Computed values

Task: estimate the GGA-PBEsol result for Pb3S2Se [C2/c] (-2.4% equibiaxial strain in (001), other strain components zero) (remark: without LO-TO splitting).
Answer: highest zone-center phonon 223 cm-1

Q: What does GGA-PBEsol give for MnCo2Ge [Fm-3m] (at 5 GPa) (remark: without LO-TO splitting)?
A: The highest zone-center phonon is 288 cm-1.

Task: estimate the rVV10 result for TaWSe3Te [P3m1] (biaxially strained by +1.5% in the (0001) plane) (remark: without LO-TO splitting).
Answer: highest zone-center phonon 267 cm-1

Q: What does PET-OMAD-S+D3(BJ) (machine-learned potential) give for Mg3BAsO3 [P6_3/mmc] (remark: without LO-TO splitting)?
A: The highest zone-center phonon is 1413 cm-1.

Q: What does PET-OMAD-S (machine-learned potential) give for MgWRh2 [P4/mmm] (remark: without LO-TO splitting)?
A: The highest zone-center phonon is 293 cm-1.

Task: estimate the MACE-MPA-0 (machine-learned potential) result for Hf3C2N [P-3m1] (remark: without LO-TO splitting).
Answer: highest zone-center phonon 576 cm-1

Q: What does HSE give for MgZnSSe [P4/mmm] (remark: without LO-TO splitting)?
A: The highest zone-center phonon is 257 cm-1.

Q: What does PET-MAD-S 1.6 (machine-learned potential) give for BeGeN2 [I-42d] (remark: without LO-TO splitting)?
A: The highest zone-center phonon is 790 cm-1.

Experiment gives unstrained AgInSe2 (I-42d) a highest zone-centre phonon of 219 cm⁻¹ (single crystal, polarised far-infrared reflectivity at room temperature).
Q: What does GGA-PBEsol give for AgInSe2 [R-3m] (-0.75% uniaxial strain along [1-100]) (remark: without LO-TO splitting)?
A: The highest zone-center phonon is 165 cm-1.

Q: What does GGA-PBEsol give for CaGeIn4Se8 [R3m] (on the lattice of CaGeIn4S8) (remark: doubtful: a control may not isolate what it is meant to, or may not be quite as described; without LO-TO splitting)?
A: The highest zone-center phonon is 255 cm-1.

Q: What does HSE06+D3(BJ) give for Hf3Te2 [I4/mmm] (+1.5% equibiaxial strain in (001), other strain components zero) (remark: without LO-TO splitting)?
A: The highest zone-center phonon is 181 cm-1.

Task: estimate the BEEF-vdW result for CaPd2AsP3 [Imm2] (remark: without LO-TO splitting).
Answer: highest zone-center phonon 479 cm-1

Q: What does r²SCAN give for TiNbFe [Imma] (remark: without LO-TO splitting)?
A: The highest zone-center phonon is 346 cm-1.

Q: What does r²SCAN give for K2SbO3F [I4mm] (remark: without LO-TO splitting)?
A: The highest zone-center phonon is 706 cm-1.

Task: estimate the GGA-PBEsol result for Mg2ZnN2 [I4/mmm] (uniaxial strain ε = +1% along [100]) (remark: without LO-TO splitting).
Answer: highest zone-center phonon 724 cm-1

Q: What does GGA-PBEsol give for ZnGa2STe2Se [P1] (biaxially strained by -0.8% in the (100) plane) (remark: without LO-TO splitting)?
A: The highest zone-center phonon is 316 cm-1.